First-principles data

Formula & Space group & System & Functional & Remark & Result & experiment \\
\hline
orthorhombic Sc$_3$As$_2$ & Pnma & - & r²SCAN & - & shear modulus 58 GPa; Young's modulus 144 GPa & - \\
tetragonal V$_4$BaO$_9$ & P4/n & - & r²SCAN+U & - & computed least direct gap 2.38 eV & - \\
tetragonal Rb$_2$AsCl$_5$ & I4mm & - & r²SCAN+rVV10 & - & shear modulus 9 GPa; Young's modulus 23 GPa & - \\
rhombohedral CrIn$_3$O$_6$ & R$\bar{3}$ & (11$\bar{2}$0) surface & r²SCAN & - & surface energy 1.47 J/m2 & - \\
orthorhombic CdAsP & I2$_1$2$_1$2$_1$ & - & HSEsol & - & volume 23.0 Å³/atom & - \\
trigonal NaCe(SO$_4$)$_2$·H$_2$O & P3$_2$ & - & a test of r²SCAN+U's magnetic order (no splitting calculated) & not an altermagnet & mean altermagnetic splitting in HSE06 0.000 eV & - \\
monoclinic GaFe$_6$ & C2/m & (40$\bar{1}$) surface & r²SCAN & - & work function 4.72 eV & - \\
U2AsN2 & P-3m1 & - & r²SCAN & - & volume 17.4 Å³/atom & - \\
NbMoO4 & Cmmm & - & HSE & - & computed band gap 0.73 eV & - \\
Ba2AuIn3 & Cm & - & r²SCAN & - & shear modulus 17 GPa; Young's modulus 44 GPa & - \\
tetragonal Al$_3$Os$_2$ & I4/mmm & - & r²SCAN & - & volume 13.7 Å³/atom & - \\
tetragonal NiK$_2$H$_5$ & P4/mmm & (001) surface & r²SCAN & - & surface energy 0.33 J/m2 & - \\
monoclinic diphosphorus trisulfide & C2/m & - & an optimally tuned hybrid (PBE-based) & - & computed excess of the least direct gap over the band gap, by the optimally tuned hybrid 0.54 eV; tuned share of exact exchange at short range 20.4 %; spread of the Wannier function that it's tuned on 2.50 Å² & - \\
YCoW2O8 & P-1 & - & r²SCAN+U & - & bulk modulus 158 GPa & - \\
tetragonal ditungsten boride & I4/mcm & (001) surface & r²SCAN & - & surface energy 3.18 J/m2 & - \\
hexagonal AlNi$_2$Th & P6$_3$/mmc & (0001) surface, without spin polarization & r²SCAN & - & surface energy 1.56 J/m2 & - \\
LiPN2 & I-42d & - & r²SCAN & - & electronic permittivity by r2SCAN 3.99 & - \\
Li2CaGeO4 & I-42m & - & G₀W₀@r²SCAN, before the exciton & - & computed band gap by G0W0, before the exciton 7.38 eV & - \\
orthorhombic BeOsW & Ima2 & - & r²SCAN & - & mean linear thermal expansion at 300 K in the full quasi-harmonic approximation by r2SCAN 5.6 10⁻⁶/K; share of the positive part of the expansion at 300 K that modes with a negative Grüneisen parameter cancel, by r2SCAN 0.00 %; lowest thermal expansion in any direction at 300 K by r2SCAN 5.4 10⁻⁶/K; highest thermal expansion in any direction at 300 K by r2SCAN 5.6 10⁻⁶/K & - \\
body-centered cubic sulphur hexafluoride & - & - & r²SCAN+rVV10 & - & net magnetic moment 0.00 μB/atom & - \\
TiAl3-type Pt$_3$V & - & - & r²SCAN & - & net magnetic moment 0.00 μB/atom & saturation moment per atom = 0.025 μB (4.2 K, high-field magnetization to 150 kOe) \\
monoclinic Li$_2$GeTe$_3$ & Cc & - & derived from DFT (r²SCAN) & - & band gap of the r2SCAN run from which G0W0 starts 0.97 eV & - \\
orthorhombic CoTe$_2$O$_5$ & Pnma & - & r²SCAN+U & - & net magnetic moment 0.00 μB/atom & - \\
rhombohedral Al$_2$MgSe$_2$S$_2$ & R$\bar{3}$m & - & r²SCAN+rVV10 & - & shear modulus 21 GPa; Young's modulus 54 GPa & - \\
monoclinic FeLi$_4$SbO$_6$ & C2 & (131) surface & r²SCAN+U & - & surface energy 0.95 J/m2 & - \\
tetragonal MgAg$_2$GeTe$_4$ & I$\bar{4}$ & - & r²SCAN & - & density 5.35 g/cm³; energy above competing phases 4 meV/atom; cohesive energy 2.88 eV/atom & - \\
monoclinic BiTeSe$_4$ & P2/m & (011) surface & r²SCAN+rVV10 & - & surface energy 0.26 J/m2 & - \\
cubic SrF2 & Fm-3m & - & diffusion Monte Carlo on cohesion (with LDA's fixed nodes, against r²SCAN) & - & correction by diffusion Monte Carlo to the cohesive energy -0.01 eV per atom & - \\
monoclinic dithallium tritelluride & C2/c & - & derived from G₀W₀@HSE06 & - & widening of HSE06's gap by G0W0 0.08 eV & - \\
cubic Fe$_{15}$Re & Pm$\bar{3}$m & - & r²SCAN & - & largest atomic moment 2.81 μB; magnetisation 2.25 T; size of the spin polarisation at Fermi level 20 %; lead of parallel spins over the best other order 119 meV per magnetic atom & - \\
triclinic Fe$_2$Mn$_{13}$ & P$\bar{1}$ & - & r²SCAN & - & largest atomic moment 3.71 μB; magnetisation 0.00 T; size of the spin polarisation at Fermi level 0.00 % & - \\
hexagonal Sn$_2$Rh$_3$Ba & P6/mmm & (10$\bar{1}$1) surface & r²SCAN & - & surface energy 1.29 J/m2 & - \\